[r²SCAN] LaCuO(BO3) (P-6): cell volume per atom = 11.8 Å^3/atom
[r²SCAN] Li2CeSe2S (Cmmm): cell volume per atom = 23.9 Å^3/atom
[r2SCAN0] lithium beryllium phosphate (R3): cell volume per atom = 9.5 Å^3/atom
[r2SCAN+U] Sr9ZnO10 (C2/m), spin-paired calculation: cell volume per atom = 17.2 Å^3/atom
[r2SCAN+U] potassium ferrate(V) (Pnma): cell volume per atom = 17.0 Å^3/atom; vs lab value: volume = 17.15 Å³/atom (diffraction)
[r2SCAN+D4] Al2Si3O8(OH)2 (P1): cell volume per atom = 10.8 Å^3/atom
[r²SCAN] Rb5K5Cd3O8 (P1): cell volume per atom = 20.7 Å^3/atom
[r2SCAN+U] NiFe3O5F (P21/c): cell volume per atom = 10.3 Å^3/atom
[r²SCAN] Mn4RhBi4 (P63/mmc): cell volume per atom = 22.5 Å^3/atom
[r²SCAN] La5ScSb3 (I4/mmm): cell volume per atom = 31.6 Å^3/atom
[GGA-PBE] Cs2SiP2 (Ibam): cell volume per atom = 34.3 Å^3/atom; vs lab value: volume = 32.66 Å³/atom (diffraction)
[r²SCAN] LiGaGe2 (C2221): cell volume per atom = 19.6 Å^3/atom
[r²SCAN] Y3Mg2N4Cl (P3m1): cell volume per atom = 14.9 Å^3/atom
[r²SCAN] NaCaIr2As2 (P21), spin-paired calculation: cell volume per atom = 21.0 Å^3/atom
[r²SCAN] Ta3Ge2 (P4/mbm): cell volume per atom = 16.5 Å^3/atom
[r2SCAN+D4] PTeO4F (P-1): cell volume per atom = 13.6 Å^3/atom
[r2SCAN+rVV10] CsAuTe (R-3c): cell volume per atom = 38.9 Å^3/atom; vs lab value: CsAuTe (Pmma): volume = 39.55 Å³/atom (diffraction)
[r²SCAN] Lu3InO6 (Cmc21): cell volume per atom = 13.0 Å^3/atom
[r2SCAN+rVV10] RbMn2AlO6 (C2/m): cell volume per atom = 13.9 Å^3/atom
[r2SCAN+U] BaCrSiO4 (Pmn21): cell volume per atom = 15.3 Å^3/atom
[r²SCAN] LaCoC (P63/mmc): cell volume per atom = 21.0 Å^3/atom
[r²SCAN] Na2ThGe2O7 (P-1): cell volume per atom = 15.2 Å^3/atom
[HSE] BiCuIn2Te2 (I-4m2): cell volume per atom = 33.1 Å^3/atom
[r²SCAN] UPtGe (I41md): cell volume per atom = 21.3 Å^3/atom; vs lab value: UPtGe (Imm2): volume = 19.36 Å³/atom (diffraction)